Computed values

1. PbSnCdSe3 in I4mm: WC volume 26 Å³/atom
2. Sn6SSeTe4 in Cm: r2SCAN volume 31 Å³/atom
3. Ta4N5 in I4/m, biaxially strained by -1% in the (100) plane: PBEsol volume 11 Å³/atom
4. Mg2V3O8 in C2/m, biaxially strained by -3% in the (001) plane: MACE-MPA-0 (machine-learned potential) volume 11 Å³/atom
5. SrAg2Al3 in P6/mmm: PBEsol+D3(BJ) volume 19 Å³/atom
6. Ru2SiGe in P-3m1: optPBE-vdW volume 14 Å³/atom
7. Nb4Li3 in P6/mmm: HSE06 volume 17 Å³/atom
8. Sc5SeP4 in R-3m: r2SCAN+D3(BJ)-ATM volume 19 Å³/atom
9. Ti2N2Se in P-3m1: PBEsol volume 13 Å³/atom
10. AgIn in P4mm, P4mm starting geometry: PET-OMAD-S (machine-learned potential) volume 20 Å³/atom
11. Y6As5S in C2/m: r2SCAN volume 24 Å³/atom
12. C6H4S4 in P-1, pressurized to 1.5 GPa: HSE06+D3(BJ) volume 13 Å³/atom; vs measured: C6H4S4 (P-1) at ambient pressure: volume 14.46 Å³/atom (100 K, diffraction)
13. GaAlPAs in Pmm2: HSE06 volume 22 Å³/atom
14. Ta4CoNi in Cccm: PET-OMat-S (machine-learned potential) volume 16 Å³/atom
15. Pd3Pt2Ni3 in R3m, pressurized to 8 GPa: r2SCAN volume 13 Å³/atom
16. Ga5N2P2As in Imm2, -1% uniaxial strain parallel to [010]: PBEsol volume 16 Å³/atom
17. VMnGaC in P-6m2: PET-OMat-S (machine-learned potential) volume 12 Å³/atom
18. InGaAsSb in P3m1: PBEsol volume 29 Å³/atom
19. Hg3SSe2 in P3m1: PBEsol volume 28 Å³/atom
20. Al7P6Sb in Cm: PBEsol volume 22 Å³/atom
21. Ge3Si2C in Cm, biaxially strained by +2% in the (001) plane: PBEsol volume 18 Å³/atom
22. VFeNi2 in P4/mmm: PET-OMat-S (machine-learned potential) volume 11 Å³/atom
23. L10 VRh, -1% uniaxial strain parallel to [100]: PBEsol volume 13 Å³/atom; vs measured: unstrained VRh (P4/mmm): volume 13.58 Å³/atom (diffraction)
24. C2P4O4Se3 in C2/c: HSE06+D3 volume 20 Å³/atom